At the r²SCAN level, D019 Fe3Ga (P63/mmc) shows a DOS near E_F (about ±0.4 eV) of 0.614 states/eV per atom, a spin polarization near the Fermi level of -43.93 % and a largest on-site spin moment of 2.639 μB. When Fe3Ga (Fm-3m) is measured, the ordered moment is 2.5 μB (for Fe). According to r²SCAN, iron replacing manganese (Fe_Mn) (next to 6 Al and 6 Mn) in gamma2-Mn5Al8 (R3m) (1 in 10) has a DOS near E_F (about ±0.4 eV) of 0.488 states/eV per atom, a spin polarization near the Fermi level of -24.33 %, a total spin moment m_s of the cell of 27.62 μB and a largest on-site spin moment of 3.332 μB. At the r²SCAN level, a neutral vacant gold site (Va_Au) (site 3 of 5) in Au-Ag-Cu compound Au12Ag3Cu (P4/mmm) (32-atom cell) shows a DOS near E_F (about ±0.4 eV) of 0.286 states/eV per atom. According to WC, gold indium antimonide (Au3In4Sb2) (P3m1) has a DOS near E_F (about ±0.4 eV) of 0.354 states/eV per atom. According to r²SCAN, silver replacing platinum (Ag_Pt) (next to 12 Pt) in Mo-Pt compound MoPt4 (I4/mmm) (5% Ag) has a DOS near E_F (about ±0.4 eV) of 0.879 states/eV per atom. According to HSE, Cu3Au-type TaIr3 has a DOS near E_F (about ±0.4 eV) of 0.222 states/eV per atom. At the HSE level, titanium tin oxide (Ti6Sn2O) (Fm-3m) shows a DOS near E_F (about ±0.4 eV) of 0.882 states/eV per atom. At the HSE level, a neutral Pd-on-Sb antisite (site 2 of 3) in Sr2CaPd3Sb4 (P-4m2) (30-atom cell) shows a DOS near E_F (about ±0.4 eV) of 0.351 states/eV per atom. According to rev-vdW-DF2, a neutral vacant antimony site (Va_Sb) in palladium indium antimonide (Pd6InSb) (P4/mmm) (32-atom cell) has a DOS near E_F (about ±0.4 eV) of 0.720 states/eV per atom. At the r2SCAN+SOC level, scandium titanium platinum nitride (ScTi2PtN) (I4/mcm) shows a DOS near E_F (about ±0.4 eV) of 0.497 states/eV per atom. At the HSE level, a neutral Y vacancy in Ca5Mg4Y (P4/mmm) (40-atom cell) shows a DOS near E_F (about ±0.4 eV) of 0.809 states/eV per atom. According to GGA-PBEsol, iron replacing gold (Fe_Au) in nickel gold sulfide (Ni4AuS8) (F-43m) (1 in 4) has a DOS near E_F (about ±0.4 eV) of 0.522 states/eV per atom.